Simulation summary

Calculations on tetragonal Hf2Si2PI [P4mm] (uniaxial [001] strain of -2%) with PBEsol yield a volume of 18.5 Å^3/atom.
Calculations on bcc Fe [Im-3m] with LDA yield a volume of 10.5 Å^3/atom. In experiments on Fe (Im-3m), the volume is 11.64 Å³/atom (10 K, diffraction).
Calculations on TaNbO5 [Cmcm] with PBEsol (remark: doubtful: this method may have relaxed the cell to another structure than the given one) yield a volume of 18.7 Å^3/atom.
With PET-OMat-S (machine-learned potential), we obtain for rhombohedral NiFe [R-3m] (+0.5% (0001) biaxial strain) a volume of 11.3 Å^3/atom. As measured, unstrained NiFe (P4/mmm) has a volume of 11.49 Å³/atom (diffraction).